{"formula": "Ta7V6", "sg": "R-3m", "xc": "r2SCAN", "remark": "metallic, and in good metals electrons carry most of the heat", "B/G": 4.04, "longitudinal wave speed c_L [km s⁻¹]": 4.69, "v_t [km s⁻¹]": 2.02, "mean sound speed [km s⁻¹]": 2.29, "Debye temperature (Θ_D) [K]": 270, "κ_L,min [W/(m K)]": 0.77}
{"formula": "AlB4Hf", "sg": "P6/mmm", "xc": "r2SCAN", "EFG V_zz (Hf) [×10²¹ V/m²]": 8.28, "EFG asymmetry (Hf)": 0.00, "abs(C_Q) for Hf [MHz]": 675, "highest ν_NQR(Hf) [MHz]": 145, "EFG V_zz (Al) [×10²¹ V/m²]": 0.60, "EFG asymmetry (Al)": 0.00}
{"formula": "Au9BaZn3", "sg": "C2/m", "xc": "r2SCAN", "density of states at the Fermi energy including spin-orbit interaction [per eV per atom]": 0.29}
{"formula": "BInPt4", "sg": "C2/c", "xc": "r2SCAN", "Pt 5d partial density of states at the Fermi level per eV per Pt atom": 0.30, "In 5s partial density of states at the Fermi level per eV per In atom": 0.084, "In 5p partial density of states at the Fermi level per eV per In atom": 0.23, "B 2p partial density of states at the Fermi level per eV per B atom": 0.17}
{"formula": "TiW", "sg": "P4/nmm", "xc": "r2SCAN", "computed E_gap [eV]": 0.00}
{"formula": "O5Sr2U", "sg": "P2_1/c", "xc": "HSE06", "computed E_gap [eV]": 4.09}
{"formula": "K2NiF4-type Ba2O4Ru", "sg": "I4/mmm", "xc": "r2SCAN", "incompressibility [GPa]": 120}
{"formula": "Li5Ni3Ti2O10", "sg": "P-1", "xc": "r2SCAN+U", "formation energy per atom [eV per atom]": -2.26}
{"formula": "Mg3Pd7", "sg": "C2/m", "xc": "r2SCAN", "atomic volume [Å3/atom]": 15.3}
{"formula": "Ti12RhAl3", "sg": "P4/mmm", "xc": "r2SCAN", "EFG V_zz (Rh) [×10²¹ V/m²]": -3.47, "EFG asymmetry (Rh)": 0.00}
{"formula": "GeTa6W5", "sg": "Immm", "xc": "r2SCAN", "reflectance at 450 nm [%]": 53, "reflectance at 550 nm [%]": 56, "reflectance at 633 nm [%]": 59, "reflectance at 650 nm [%]": 59}
{"formula": "AgO6WZn2", "sg": "P2_1/c", "xc": "r2SCAN", "mean local plus induced spin moment per Ag atom [μB]": 0.90}
{"formula": "ordered Mg0.5Zn0.5Te", "sg": "P3m1", "xc": "r2SCAN+rVV10", "abs(C_Q) for Zn [MHz]": 1.09, "highest ν_NQR(Zn) [MHz]": 0.326}
{"formula": "F2Fe2ORa2Se2", "sg": "I4/mmm", "xc": "HSE06", "computed direct band gap [eV]": 3.17, "computed band gap in the presence of spin-orbit coupling [eV]": 3.13}
{"formula": "As2ScTi", "sg": "R-3m", "xc": "r2SCAN", "Sc 3d orbital occupancy per atom": 1.9, "occupied Sc 3d band center relative to the Fermi level [eV]": -3.02, "Ti 3d orbital occupancy per atom": 2.8, "occupied Ti 3d band center relative to the Fermi level [eV]": -2.60, "As 4s orbital occupancy per atom": 1.6, "occupied As 4s band center relative to the Fermi level [eV]": -11.48}
{"formula": "I2PZr2", "sg": "P-3m1", "xc": "r2SCAN+rVV10", "density of states at the Fermi energy including spin-orbit interaction [per eV per atom]": 0.23}
{"formula": "CrK2O4Rb", "sg": "Fmm2", "xc": "HSE06", "computed direct band gap [eV]": 2.63}
{"formula": "ScTi2N3", "sg": "Immm", "xc": "r2SCAN", "Sc 3d partial density of states at the Fermi level per eV per Sc atom": 0.21, "Ti 3d partial density of states at the Fermi level per eV per Ti atom": 0.76, "N 2p partial density of states at the Fermi level per eV per N atom": 0.095}
{"formula": "ZrCu3Ga", "sg": "P21/m", "xc": "r2SCAN", "interband part of Im ε(ω) at a photon energy of 0.5 eV": 66, "interband part of Im ε(ω) at a photon energy of 0.75 eV": 55, "interband part of Im ε(ω) at a photon energy of 1 eV": 42, "interband part of Im ε(ω) at a photon energy of 1.25 eV": 34, "interband part of Im ε(ω) at a photon energy of 1.5 eV": 26, "interband part of Im ε(ω) at a photon energy of 2 eV": 18}
{"formula": "AlPd5Y", "sg": "P4/mmm", "xc": "r2SCAN", "atomic volume [Å3/atom]": 16.8}
{"formula": "KNa3Au2Bi2", "sg": "Pm", "xc": "r2SCAN+rVV10", "formation energy per atom [eV per atom]": -0.41}
{"formula": "GaIrNiTi", "sg": "I-4m2", "xc": "r2SCAN", "incompressibility [GPa]": 216}
{"formula": "C4H6Cl4N2Zr", "sg": "P2_1/c", "measured": "volume 16.46 Å³/atom (diffraction)", "xc": "r2SCAN+rVV10", "atomic volume [Å3/atom]": 15.1}
{"formula": "Ga2Pt3Sr3", "sg": "Pnma", "xc": "r2SCAN", "density of states at the Fermi energy [per eV per atom]": 0.27}